sodium azide (NaN3) [I4/mcm, tetragonal] by r2SCAN -> share of the positive part of the expansion at 300 K that modes with a negative Grüneisen parameter cancel, by r2SCAN 0.00 %, product of Young's modulus and the square of r2SCAN's mean linear expansion at 300 K 126.6 J/(m³ K²)
Lu2Cu2O5 [Pna2_1, orthorhombic] by r2SCAN -> share of the positive part of the expansion at 300 K that modes with a negative Grüneisen parameter cancel, by r2SCAN 10 %, mean linear thermal expansion at 300 K in the full quasi-harmonic approximation by r2SCAN 5.2 10⁻⁶/K, thermoelastic relaxation strength at 300 K by r2SCAN 3.66 parts per thousand
BaMg2Si2O7 [Pnma, orthorhombic] by r2SCAN -> share of the positive part of the expansion at 300 K that modes with a negative Grüneisen parameter cancel, by r2SCAN 2 %, highest thermal expansion in any direction at 300 K by r2SCAN 49.3 10⁻⁶/K, lowest thermal expansion in any direction at 300 K by r2SCAN 4.4 10⁻⁶/K, thermal expansion along the least expanding axis at 300 K by r2SCAN 4.4 10⁻⁶/K, spread of the thermal expansion among the three axes at 300 K by r2SCAN 44.9 10⁻⁶/K
magnesium oxide (MgO) by r2SCAN -> share of the positive part of the expansion at 300 K that modes with a negative Grüneisen parameter cancel, by r2SCAN 0.00 %, mean linear thermal expansion at 300 K in the full quasi-harmonic approximation by r2SCAN 11.2 10⁻⁶/K; vs measured: linear thermal expansion coefficient 10.5 10⁻⁶/K (300 K, handbook value)
MgNiO3 [R-3, rhombohedral] by r2SCAN -> share of the positive part of the expansion at 300 K that modes with a negative Grüneisen parameter cancel, by r2SCAN 0.00 %, mean linear thermal expansion at 300 K in the full quasi-harmonic approximation by r2SCAN 7.1 10⁻⁶/K
ZrGeO4 [I41/a] by r2SCAN -> share of the positive part of the expansion at 300 K that modes with a negative Grüneisen parameter cancel, by r2SCAN 0.00 %, mean linear thermal expansion at 300 K in the full quasi-harmonic approximation by r2SCAN 4.9 10⁻⁶/K
ScSbO4 [P2/c, monoclinic] by r2SCAN -> share of the positive part of the expansion at 300 K that modes with a negative Grüneisen parameter cancel, by r2SCAN 4 %, mean linear thermal expansion at 300 K in the full quasi-harmonic approximation by r2SCAN 4.5 10⁻⁶/K
Mg3Nb2O8 [C2/m, monoclinic] by r2SCAN -> share of the positive part of the expansion at 300 K that modes with a negative Grüneisen parameter cancel, by r2SCAN 2 %, mean linear thermal expansion at 300 K in the full quasi-harmonic approximation by r2SCAN 7.8 10⁻⁶/K
terbium metaborate (TbB3O6) [Pca2_1, orthorhombic] by r2SCAN -> share of the positive part of the expansion at 300 K that modes with a negative Grüneisen parameter cancel, by r2SCAN 0.00 %, mean linear thermal expansion at 300 K in the full quasi-harmonic approximation by r2SCAN 5.8 10⁻⁶/K, highest thermal expansion in any direction at 300 K by r2SCAN 7.6 10⁻⁶/K, lowest thermal expansion in any direction at 300 K by r2SCAN 4.3 10⁻⁶/K, thermal expansion along the least expanding axis at 300 K by r2SCAN 4.3 10⁻⁶/K
SrBe4ZrO7 [P6_3mc, hexagonal] by r2SCAN -> share of the positive part of the expansion at 300 K that modes with a negative Grüneisen parameter cancel, by r2SCAN 1 %, mean linear thermal expansion at 300 K in the full quasi-harmonic approximation by r2SCAN 6.1 10⁻⁶/K
cubic K3Bi [Fm-3m] by r²SCAN+rVV10 -> share of the positive part of the expansion at 300 K that modes with a negative Grüneisen parameter cancel, by r2SCAN 0.00 %, adiabatic warming under pressure at 300 K by r2SCAN with dispersion forces 38.8 K/GPa
Ag2Sc3AsTe4 [R-3m, rhombohedral] by r²SCAN+rVV10 -> share of the positive part of the expansion at 300 K that modes with a negative Grüneisen parameter cancel, by r2SCAN 0.00 %, adiabatic warming under pressure at 300 K by r2SCAN with dispersion forces 9.5 K/GPa
β-hafnium molybdate by r2SCAN -> share of the positive part of the expansion at 300 K that modes with a negative Grüneisen parameter cancel, by r2SCAN 5 %, mean linear thermal expansion at 300 K in the full quasi-harmonic approximation by r2SCAN 6.8 10⁻⁶/K; vs measured: HfMo2O8 (trigonal, P-31c): linear thermal expansion coefficient -3.1 10⁻⁶/K (along a, 298 to 473 K)
CaB2C14 [Cmmm] by r2SCAN -> share of the positive part of the expansion at 300 K that modes with a negative Grüneisen parameter cancel, by r2SCAN 11 %, mean linear thermal expansion at 300 K in the full quasi-harmonic approximation by r2SCAN 4.5 10⁻⁶/K
Mn5Ga2Al [I4/mmm, tetragonal] by r2SCAN -> share of the positive part of the expansion at 300 K that modes with a negative Grüneisen parameter cancel, by r2SCAN 0.00 %, mean linear thermal expansion at 300 K in the full quasi-harmonic approximation by r2SCAN 20.8 10⁻⁶/K
Be2GeO4 [I-4, tetragonal] by r2SCAN -> share of the positive part of the expansion at 300 K that modes with a negative Grüneisen parameter cancel, by r2SCAN 2 %, mean linear thermal expansion at 300 K in the full quasi-harmonic approximation by r2SCAN 4.0 10⁻⁶/K
Sc6Ni18Ge11 [Immm, orthorhombic] by r2SCAN -> share of the positive part of the expansion at 300 K that modes with a negative Grüneisen parameter cancel, by r2SCAN 0.00 %, mean linear thermal expansion at 300 K in the full quasi-harmonic approximation by r2SCAN 13.6 10⁻⁶/K, mismatch between 8 × 10⁻⁶/K and the mean linear thermal expansion from 300 to 1000 K by r2SCAN 5.4 10⁻⁶/K
CaPt3O6 [C2/m, monoclinic] by r2SCAN -> share of the positive part of the expansion at 300 K that modes with a negative Grüneisen parameter cancel, by r2SCAN 2 %, mean linear thermal expansion at 300 K in the full quasi-harmonic approximation by r2SCAN 6.6 10⁻⁶/K
CuBe3AlO5 [P3m1] by r2SCAN -> share of the positive part of the expansion at 300 K that modes with a negative Grüneisen parameter cancel, by r2SCAN 1 %
Li3P [Pm-3n] by r²SCAN+rVV10 -> share of the positive part of the expansion at 300 K that modes with a negative Grüneisen parameter cancel, by r2SCAN 0.00 %, product of Young's modulus and the square of r2SCAN's mean linear expansion at 300 K with dispersion forces 97.4 J/(m³ K²)
ordered Hf0.5Zr0.5Fe2 [F-43m, cubic] by r2SCAN -> share of the positive part of the expansion at 300 K that modes with a negative Grüneisen parameter cancel, by r2SCAN 0.00 %, mean linear thermal expansion at 300 K in the full quasi-harmonic approximation by r2SCAN 8.2 10⁻⁶/K
Mg3MoO6 [R3] by r2SCAN -> share of the positive part of the expansion at 300 K that modes with a negative Grüneisen parameter cancel, by r2SCAN 0.00 %, mean linear thermal expansion at 300 K in the full quasi-harmonic approximation by r2SCAN 10.0 10⁻⁶/K
ordered Ba0.5Sr0.5La2BeO5 [P2_1, monoclinic] by r2SCAN -> share of the positive part of the expansion at 300 K that modes with a negative Grüneisen parameter cancel, by r2SCAN 0.00 %, mean linear thermal expansion at 300 K in the full quasi-harmonic approximation by r2SCAN 12.7 10⁻⁶/K, mismatch between 17 × 10⁻⁶/K and the mean linear thermal expansion at 300 K by r2SCAN 5.3 10⁻⁶/K
Ca6HfO8 [Fm-3m, cubic] by r2SCAN -> share of the positive part of the expansion at 300 K that modes with a negative Grüneisen parameter cancel, by r2SCAN 0.00 %, mean linear thermal expansion at 300 K in the full quasi-harmonic approximation by r2SCAN 11.6 10⁻⁶/K
SrCu4Sn2 [I4/mcm, tetragonal] by r2SCAN -> share of the positive part of the expansion at 300 K that modes with a negative Grüneisen parameter cancel, by r2SCAN 0.00 %, mean linear thermal expansion at 300 K in the full quasi-harmonic approximation by r2SCAN 19.7 10⁻⁶/K
orthorhombic perovskite samarium scandate by r2SCAN -> share of the positive part of the expansion at 300 K that modes with a negative Grüneisen parameter cancel, by r2SCAN 0.00 %, mean linear thermal expansion at 300 K in the full quasi-harmonic approximation by r2SCAN 8.0 10⁻⁶/K
ZnO [P63mc] by r2SCAN -> share of the positive part of the expansion at 300 K that modes with a negative Grüneisen parameter cancel, by r2SCAN 33 %, mean linear thermal expansion at 300 K in the full quasi-harmonic approximation by r2SCAN 3.9 10⁻⁶/K; vs measured: ZnO (zincite, P63mc): linear thermal expansion coefficient 6.8 10⁻⁶/K (mean coefficient on heating, labelled alpha-1000; bulk linear, not along one axis)
ordered Hf1.5Zr0.5NbAl [Pmmm, orthorhombic] by r2SCAN -> share of the positive part of the expansion at 300 K that modes with a negative Grüneisen parameter cancel, by r2SCAN 7 %, mean linear thermal expansion at 300 K in the full quasi-harmonic approximation by r2SCAN 5.6 10⁻⁶/K, mismatch between 8 × 10⁻⁶/K and the mean linear thermal expansion from 300 to 1000 K by r2SCAN 2.4 10⁻⁶/K
Cd4BeS5 [I-4, tetragonal] by r2SCAN -> share of the positive part of the expansion at 300 K that modes with a negative Grüneisen parameter cancel, by r2SCAN 25 %, mean linear thermal expansion at 300 K in the full quasi-harmonic approximation by r2SCAN 5.8 10⁻⁶/K, mismatch between 17 × 10⁻⁶/K and the mean linear thermal expansion at 300 K by r2SCAN 11.4 10⁻⁶/K
MgSc2O4 [Fd-3m] by r2SCAN -> share of the positive part of the expansion at 300 K that modes with a negative Grüneisen parameter cancel, by r2SCAN 2 %, mean linear thermal expansion at 300 K in the full quasi-harmonic approximation by r2SCAN 6.9 10⁻⁶/K
FeCoGa [P-3m1, trigonal] by r2SCAN -> share of the positive part of the expansion at 300 K that modes with a negative Grüneisen parameter cancel, by r2SCAN 0.00 %, mean linear thermal expansion at 300 K in the full quasi-harmonic approximation by r2SCAN 13.6 10⁻⁶/K, thermal stress on silicon for each kelvin (from the expansion by r2SCAN) 2.06 MPa/K
Sc2GeO5 [C2/c, monoclinic] by r2SCAN -> share of the positive part of the expansion at 300 K that modes with a negative Grüneisen parameter cancel, by r2SCAN 8 %, mean linear thermal expansion at 300 K in the full quasi-harmonic approximation by r2SCAN 4.2 10⁻⁶/K